Within PBE+D3(BJ), SSe2Sn2Te (space group #164) is found to have a DOS near E_F (about ±0.4 eV) of 0.489 states/eV per atom.
Within PBEsol, AsIn3P2 (space group #44) (remark: doubtful: the gap is so narrow that the bands may be inverted) is found to have a direction-averaged hole mass m_h (harmonic mean) of 0.049 mₑ.
Within r2SCAN, YGa2AlN4 (space group P-42m) is found to have a calculated E_g^dir of 2.665 eV.
TaNbW2 (space group P2/m) (-1.5% uniaxial strain along [010]) was studied in MACE-MPA-0 (machine-learned potential), where its volume per atom equals 16.9 Å^3/atom.
Within PET-OMat-S (machine-learned potential), CrN3TaTi (space group #164) is found to have a lowest zone-center optical phonon frequency (negative if imaginary) of 77.12 cm⁻¹.
Within PBEsol, RuMoN2 (space group R-3m) is found to have a DOS near E_F (about ±0.2 eV) of 0.722 states/eV per atom and a Fermi velocity averaged over the Fermi surface of 4.554 10⁵ m/s.
Within rSCAN, Al2AsP (space group #160) is found to have a calculated energy band gap of 1.72 eV.
In the lab, unstrained MnSnO3 (R-3) shows a volume of 12.02 Å³/atom (diffraction). Within PBE, ilmenite-type MnSnO3 (space group R-3) (-1.5% biaxial strain in the (0001) plane) is found to have a volume per atom of 12.2 Å^3/atom.
Tl4Ga4S3Se5 (space group P3m1) (-2% biaxial strain in the (0001) plane) was studied in PBE+D3(BJ), where its average electron effective mass equals 0.07 mₑ.
ZrSiC2 (space group P3m1) (+2% biaxial strain in the (0001) plane) was studied in PBE, where its volume per atom equals 13.8 Å^3/atom.
Within PBE, AsBrPb4Te2 (space group #1) (P1 ordered phase) (remark: doubtful: the gap is so narrow that the bands may be inverted) is found to have an average electron effective mass of 0.15 mₑ.
Hg3Mg3SSe5 (space group #8) (biaxially strained by +0.5% in the (001) plane) was studied in PBE, where its average electron effective mass equals 0.05 mₑ.
Within LDA, AlInSb2 (space group #115) (at a pressure of 2 GPa) is found to have a lowest zone-center optical phonon frequency (negative if imaginary) of 43.02 cm⁻¹.
Measurements on GaAl3O6 (alloy, R-3c) find a band gap of 7.88 eV (film, XPS energy-loss onset). Within PBE+D3(BJ), GaAl3O6 (space group R-3) (-1% biaxial strain in the (0001) plane) is found to have a calculated E_g^dir of 4.775 eV.
NbO5V (space group #8) (biaxially strained by -1.2% in the (001) plane) was studied in PBEsol, where its strain energy per atom equals 4.204 meV per atom and its average of the two in-plane principal stresses (tension taken as positive) equals -4.071 GPa.
Within PBEsol, HfO5W (space group #31) (biaxially strained by -0.5% in the (010) plane) is found to have a maximum distance from Hf to its first-shell neighbors of 2.089 Å and an out-of-plane strain ε_⊥ for the (010) orientation of 0.257 %.
Within rSCAN, C2Ge2Si3Sn (space group #25) is found to have a calculated energy band gap of 0.00 eV.
Within PBE, As2K2S6Sn (space group #147) (remark: without LO-TO splitting) is found to have an ω_max(Γ) of 383 cm⁻¹.
Within GLLB-SC, Cd4MgS6Zn (space group #156) (+2.4% biaxial strain parallel to (10-10), zero out-of-plane strain) is found to have a direction-averaged hole mass m_h (harmonic mean) of 0.579 mₑ.
MgZn4O5 (space group C2/m) (+2.25% uniaxial strain along [001], other dimensions held) was studied in r2SCAN+D4 (remark: doubtful), where its direction-averaged hole mass m_h (harmonic mean) equals 0.902 mₑ.
Within LDA, Mo2CoNiSi2 (space group R-3m) (+1.5% uniaxial strain along [11-20]) is found to have a DOS near E_F (about ±0.2 eV) of 0.659 states/eV per atom.
Within PBEsol, AgAl4Ni3 (space group #65) (biaxially strained by -0.75% in the (001) plane) (remark: doubtful) is found to have a strain energy per atom of 0.983 meV per atom.
Within PBE, InAl3P2As2 (space group R3m) (-1.5% biaxial strain in the (0001) plane) is found to have a direction-averaged hole mass m_h (harmonic mean) of 0.286 mₑ.
Within TPSS, CdTe2Zn (space group #156) is found to have an average electron effective mass of 0.10 mₑ.
Experiment gives unstrained ZnSe (P63mc) a volume of 22.39 Å³/atom (diffraction). Within MS2, hexagonal zinc(II) selenide (biaxially strained by -0.75% in the (0001) plane) is found to have a volume per atom of 22.4 Å^3/atom.
YGa2 (space group P6/mmm) was studied in r2SCAN (remark: without LO-TO splitting), where its ω_max(Γ) equals 279 cm⁻¹.
Within WC, GaN3ScY (space group #44) is found to have a calculated energy band gap of 0.89 eV.
Within PBE+U, a sheet of NiSnO2Cl2 (+0.75% uniaxial strain along a shortest lattice vector) is found to have a maximum spin magnetic moment on a single atom of 1.733 μB.
rock-salt ScBi (space group Fm-3m) was studied in PBE, where its DOS near E_F (about ±0.2 eV) equals 0.199 states/eV per atom, its Fermi velocity averaged over the Fermi surface equals 6.027 10⁵ m/s, its orientationally averaged unscreened plasma frequency equals 2.661 eV and its ρ × λ (directional average) equals 44.32 10⁻¹⁶ Ω m².
Within LDA, GeSc2Te4 (space group #166) is found to have a volume per atom of 27.5 Å^3/atom.
Within PBE, SrSnCSe (space group R3m) (at 2 GPa) is found to have a volume per atom of 27.9 Å^3/atom.
HIKLi (space group #99) (biaxially strained by +3% in the (100) plane) was studied in PBE+D3(BJ), where its average electron effective mass equals 0.62 mₑ.